Compound; Space group; System; Method; Remark; Result; experimental value
magnesium metagermanate ilmenite; -; -1% uniaxial strain along [0001]; rigid-ion Morse (force field); -; volume 10 Å³ per atom; unstrained MgGeO3 (R-3): volume 9.67 Å³/atom (diffraction)
rhombohedral Rb2InBiI6; R3, no. 146; -; PBEsol; -; electron effective mass 0.22 electron masses; -
tetragonal Au2AlBSe4; I-4, no. 82; -; r2SCAN0; -; volume 21 Å³ per atom; -
Mg6TiO8; Fm-3m; -1% uniaxial strain along [001]; r2SCAN; doubtful; electron effective mass 3.11 electron masses; -
thortveitite-type indium disilicate; -; +2% uniaxial strain along [001], other dimensions held; MACE-MPA-0 (machine-learned potential); -; "energy relative to the unstrained cell 3.024 meV/atom; uniaxial stress, positive in tension 3.875 GPa"; -
tetragonal CsNa2SbSe4; I-42m, no. 121; -; rSCAN; -; calculated smallest direct gap 2.056 eV; -
tetragonal Cu8Si; I4/mmm, no. 139; -; GFN1-xTB (tight binding); -; volume 14 Å³ per atom; -
trigonal Fe2Ni; P-3m1, no. 164; -2% biaxial strain in the (11-20) plane; PBEsol; -; "density of states within about 0.2 eV of the Fermi level 1.385 states/eV per atom; mean Fermi velocity 2.552 10⁵ m/s; largest spin moment on one atom 2.271 μB; mean in-plane stress, positive in tension -7.690 GPa"; -
trigonal Al3VC2P2; P-3m1, no. 164; -; r2SCAN+SOC; doubtful: it includes the strain energy of another functional's geometry; formation energy -0.2 eV per atom; -
monoclinic C8H8Br4; P2_1/c, no. 14; at 2 GPa; HSE06+D3(BJ); -; volume 12 Å³ per atom; C8H8Br4 (P21/c) at ambient pressure: volume 13.40 Å³/atom (173 K, diffraction)
triclinic Y2SnTe4; P1, no. 1; Cm order; r2SCAN; -; calculated band gap 0.9 eV; -
tetragonal ordered PbSe0.5S0.5; P4/mmm, no. 123; -; r2SCAN+rVV10; -; volume 28 Å³ per atom; -